DFT results

Q: What does HSE06+D3 give for PtVSbS6 (No. 10)?
A: The V/N is 19.1 A^3/atom.

Task: estimate the r2SCAN+rVV10 result for YReNSeF2 (No. 2).
Answer: V/N 16.4 A^3/atom

Q: What does r2SCAN give for ScPdB (No. 65)?
A: The V/N is 13.3 A^3/atom.

Task: estimate the r2SCAN result for TaCo4Ge4 (C2/m).
Answer: V/N 13.1 A^3/atom

Task: estimate the r2SCAN result for Y2IrO5 (P-1).
Answer: V/N 12.7 A^3/atom

Task: estimate the r2SCAN+rVV10 result for AgInSn2SiN4 (P21/c).
Answer: V/N 16.0 A^3/atom

Task: estimate the r2SCAN result for W4Ge3 (No. 194).
Answer: V/N 16.2 A^3/atom

Task: estimate the r2SCAN result for La4Zn5P (Immm).
Answer: V/N 24.8 A^3/atom

Task: estimate the r2SCAN result for ScTi4N5 (No. 12).
Answer: V/N 10.0 A^3/atom

Task: estimate the r2SCAN result for Ti4FeCoPd3Sn4 (No. 105).
Answer: V/N 18.0 A^3/atom

Q: What does r2SCAN give for ZrCoPd2 (P3m1)?
A: The V/N is 15.0 A^3/atom.

Q: What does r2SCAN give for SrZnTe2 (No. 131)?
A: The V/N is 31.1 A^3/atom.

Task: estimate the r2SCAN+rVV10 result for BiB2Se6 (No. 1).
Answer: V/N 27.4 A^3/atom

Q: What does HSE06 give for ordered W0.5Mo0.5O3 (No. 19)?
A: The V/N is 16.9 A^3/atom.

Q: What does r2SCAN+rVV10 give for SiP2N4S (No. 4)?
A: The V/N is 13.0 A^3/atom.

Task: estimate the r2SCAN result for SrPd2Ge4 (No. 12).
Answer: V/N 20.4 A^3/atom

Task: estimate the r2SCAN result for Ca4AgO5 (No. 12).
Answer: V/N 13.6 A^3/atom

Q: What does r2SCAN give for Mn4N3 (No. 166)?
A: The V/N is 10.1 A^3/atom.

Q: What does r2SCAN give for Cu2Ga2O5 (No. 123)?
A: The V/N is 13.1 A^3/atom.

Task: estimate the r2SCAN+rVV10 result for ZrAs2O5 (No. 15).
Answer: V/N 13.6 A^3/atom

Task: estimate the r2SCAN+U result for NiPtGeO5 (No. 7).
Answer: V/N 12.0 A^3/atom

Q: What does r2SCAN give for Fe4CoNi3 (No. 229)?
A: The V/N is 11.5 A^3/atom.

Q: What does r2SCAN give for FeInO2F2 (No. 109)?
A: The V/N is 12.1 A^3/atom.

Task: estimate the r2SCAN+rVV10 result for In2SnO2 (No. 57).
Answer: V/N 21.7 A^3/atom

Q: What does r2SCAN give for ScMg2Si2 (P4/mbm)?
A: The V/N is 19.5 A^3/atom.

Q: What does r2SCAN give for Li3ScNi2 (No. 156)?
A: The V/N is 16.9 A^3/atom.

Q: What does r2SCAN+U give for Th2W2O7 (No. 227)?
A: The V/N is 13.7 A^3/atom.

Q: What does r2SCAN give for Hf4PtSi5 (No. 12)?
A: The V/N is 16.5 A^3/atom.

Task: estimate the r2SCAN+U+rVV10 result for α-Fe2O3 (No. 167).
Answer: V/N 10.1 A^3/atom
In experiments on it, the volume is 10.09 Å³/atom (diffraction).

Q: What does r2SCAN give for Fe4Ni2Pt (No. 65)?
A: The V/N is 12.1 A^3/atom.

Task: estimate the r2SCAN result for Li4SrLa3V6O18 (No. 123).
Answer: V/N 11.0 A^3/atom

Q: What does r2SCAN+rVV10 give for NbFeNiAs (No. 62)?
A: The V/N is 13.5 A^3/atom.